At the GGA-PBEsol level, monoclinic BaNbP2O8 (C2/m) (+1.5% axial strain in the [100] direction) (remark: doubtful: a missing or small moment may come from starting with too little spin, or none) shows a calculated band gap of 0.0 eV. At the GGA-PBEsol level, tetragonal Mg2PtSn (P4/mmm) shows an energy of formation of -0.5 eV/atom. According to GGA-PBEsol, hexagonal ZrPdIn (P63/mmc) has a calculated band gap of 0.0 eV. According to HSE, rhombohedral CoMnO3 (R3) (remark: doubtful: the result may owe much to the strain of another method's geometry) has a calculated band gap of 0.0 eV. At the PET-MAD-S 1.6 (machine-learned potential) level, Cs2NaCdF6 (Fm-3m) (+3.6% biaxial strain in the (001) plane, other dimensions held) shows an energy relative to the unstrained cell of 10.07 meV/atom and a mean in-plane stress, positive in tension of 2.336 GPa. According to r²SCAN, tetragonal SrMgAg5 (I-4m2) (+1.5% axial strain in the [001] direction) has a lattice constant a of 7.236 Å, a lattice constant c of 5.568 Å, a density of 7.419 g/cm³, a mean distance to the nearest neighbour of 2.846 Å, a shortest distance from Sr to its first shell of neighbours of 3.133 Å and a longest distance from Sr to its first shell of neighbours of 3.419 Å. According to SCAN+rVV10, AlAs (P42/mnm) has a volume of 24 Å³/atom. In experiments on AlAs (F-43m), the volume is 22.67 Å³/atom (diffraction). At the GGA-PBEsol level, trigonal KPtO6I (P312) ((11-20) in-plane biaxial strain of +0.75%) shows a volume of 16 Å³/atom. According to GGA-PBEsol, Nb4W (R-3m) has a calculated band gap of 0.0 eV. At the r2SCAN+SOC level, InGa2BAs3P (Cm) shows an energy of formation of -0.2 eV/atom. According to TASK, InSb2O4Br (P4/mmm) has an onset of strong absorption (10 per μm) of 3.929 eV, a reflectance at 589 nm of 15.70 %, a refractive index at 589 nm of 2.312, an extinction coefficient at 589 nm of 0.000, a refractive index at 193 nm of 3.208 and an extinction coefficient at 193 nm of 1.657. According to HISS+SOC, In5P4Sb (Imm2) (-2.4% biaxial strain in the (100) plane) has a calculated band gap of 1.3 eV.